compound; space group; case; theory; formation energy [eV/atom]; expt.
I2O5; C2; -; r2SCAN+D4; -0.23; I2O5 (P21/c): formation enthalpy = -158.07 kJ/mol, or -0.23404 eV/atom (298 K)
CeNi5; P6/mmm; -; r2SCAN; -0.30; formation enthalpy = -168.6 kJ/mol (powder, high-temperature direct synthesis calorimetry)
DyAuSi (dysprosium gold silicide); P6̄m2; -; r2SCAN; -0.90; -
potassium aluminum molybdate (KAlMo₂O₈); P3̄m1; -; r2SCAN+rVV10; -2.45; -
ZrTiGe; P4/nmm; no spin; r2SCAN; -0.81; -
orthorhombic CoTe2; Pnnm; -; r2SCAN; -0.17; formation enthalpy = -19.5 kcal/mol, or -0.282 eV/atom (measured at 603-723 K, corrected to 298 K with estimated heat capacity change, emf cell)
Ba3CdOs2O9; P-3m1; -; r2SCAN; -2.10; -
Y₂Co₃ intermetallic; Cmce; -; r2SCAN; -0.11; -
LiMn₂O₆Sb; R3; -; r2SCAN; -1.93; -
BaMg intermetallic; Pm3̄m; -; r2SCAN; -0.05; -
Bi₃O₄PbTe₂; Amm2; -; r2SCAN; -0.96; -
SrMnO₂ (strontium manganese oxide); P4/mmm; -; r2SCAN+rVV10; -2.52; -
Hf4Nb2O13; P1; -; r2SCAN+rVV10; -3.39; -
TiVAl₆ intermetallic; P4/mmm; -; r2SCAN; -0.38; -
BaMn3O4; Fm-3m; -; r2SCAN; -1.78; -
Li4SbS2I3; P21; -; r2SCAN+D4; -1.11; -